{"formula": "FeTa2O6", "sg": "P42/mnm", "case": "spins ferromagnetic", "xc": "mBJ", "calculated band gap [eV]": 2.11}
{"formula": "In3GaSe4", "sg": "P3m1, no. 156", "case": "under biaxial strain of -2% in the (0001) plane", "xc": "HSE06@PBE", "calculated band gap [eV]": 1.35}
{"formula": "YScGa2O6", "sg": "P21/c, no. 14", "xc": "DFT (LDA)", "calculated band gap [eV]": 2.25}
{"formula": "Mg3CdO4", "sg": "Pm-3m", "case": "-1.5% biaxial strain in the (111) plane, other dimensions held", "xc": "hybrid DFT (HSE06)", "calculated band gap [eV]": 2.71}
{"formula": "LuGaO3", "sg": "P63/mmc, no. 194", "case": "-2.4% biaxial strain parallel to (11-20), zero out-of-plane strain", "xc": "HSE06@PBE", "calculated band gap [eV]": 4.53}
{"formula": "CuSbS2 (copper antimony disulfide)", "sg": "Pnma, no. 62", "case": "shear strain of +1.8% between the [100] and [001] directions", "xc": "hybrid DFT (HSE06)", "calculated band gap [eV]": 1.49, "experiment": "unstrained CuSbS2 (Pnma): band gap 1.5 eV"}
{"formula": "laffittite (AgHgAsS3)", "xc": "r2SCAN+rVV10", "calculated band gap [eV]": 1.43, "experiment": "band gap 1.9 eV (powder)"}
{"formula": "Ba2ScTe3F", "sg": "I4mm, no. 107", "case": "under 3 GPa", "xc": "DFT (LDA)", "calculated band gap [eV]": 0.52}